DFT results

Calculations on SrCaO2 in P-6m2 (+2% uniaxial strain along [1-100]) with PBE0@PBE yield a theoretical minimum vertical band gap of 5.615 eV. Calculations on ordered Mg0.4Zn0.6O in Imm2, No. 44 with SevenNet-0 (machine-learned potential) yield an enthalpy of formation of -1.94 eV per atom. With r2SCAN, we obtain for IrPt3GeSi3 in Pm, No. 6 a near-Fermi-level density of states (DOS, window half-width ≈ 0.2 eV) of 0.240 states/eV per atom. Calculations on marcasite-type FeSe2 in Pnnm, No. 58 (+3% uniaxial deformation along [001]) with HSE06 (remark: doubtful) yield a theoretical band-gap energy of 1.79 eV. As measured, unstrained FeSe2 (orthorhombic, Pnnm) has a band gap of 1.0 eV. Calculations on Cr6RuPdN2 in P4/mmm with SevenNet-l3i5 (machine-learned potential) yield a mean atomic volume of 11.4 Å³ per atom. Calculations on AuSn2Sb2 in Aea2, No. 41 with PBEsol yield a mean atomic volume of 25.4 Å³ per atom. With PBEsol, we obtain for α-KHF2 in I4/mcm, No. 140 (-1.5% uniaxial deformation along [110]) (remark: without LO-TO splitting) a maximum zone-center phonon frequency (no LO-TO splitting) of 1663 cm⁻¹. In experiments on unstrained KHF2 (I4/mcm), the highest zone-centre phonon is 1450 cm⁻¹ (infrared absorption between 90 and 293 K). Calculations on a sheet of WSeTe (in-plane εxx = εyy = +2.4%) with HSE06@PBE (remark: doubtful) yield an electron affinity χ of 3.88 eV. With SCAN, we obtain for IrO2 in P4_2/mnm, No. 136 ((001) plane strained biaxially by +1.5%) a near-Fermi-level density of states (DOS, window half-width ≈ 0.2 eV) of 0.489 states/eV per atom, a strain-induced change in total energy of 6.529 meV atom⁻¹ and a mean in-plane stress σ∥ (positive = tensile) of 6.927 GPa. Calculations on K2FeCoSe4 in C2, No. 5 ((001) plane strained biaxially by +2.4%) with MACE-MPA-0 (machine-learned potential) yield a strain-induced change in total energy of 2.996 meV atom⁻¹ and a mean in-plane stress σ∥ (positive = tensile) of 0.712 GPa. With SevenNet-l3i5 (machine-learned potential), we obtain for cubic Laves phase NaAu2 a lowest zone-centre optic mode frequency (negative when imaginary) of 41.31 cm⁻¹. With PW91, we obtain for Pb2RuNbO6 in P4/mmm, No. 123 (at the lattice parameters of Ba2RuNbO6) a theoretical band-gap energy of 0.00 eV. Calculations on Ag5InAsO6 in P312, No. 149 with PBEsol yield a cell length a of 5.565 Å, a lattice parameter c of 6.383 Å, a crystal density of 8.002 g/cc, an average distance from each atom to its closest neighbor of 2.052 Å, a shortest In–X distance (X in the first shell) of 2.181 Å and a longest In bond length in the first coordination shell of 2.181 Å. With PBE, we obtain for TaNbO5 in Pmm2 a theoretical band-gap energy of 2.04 eV. Calculations on SnSi7C8 in P3m1 (+2.4% biaxial strain in the (0001) plane) with GFN1-xTB (tight binding) yield a mean atomic volume of 12.0 Å³ per atom. With r2SCAN, we obtain for ordered Hf0.5Ti0.5Si in Pmc2_1, No. 26 (-1.2% uniaxial deformation along [100]) a near-Fermi-level density of states (DOS, window half-width ≈ 0.2 eV) of 0.255 states/eV per atom.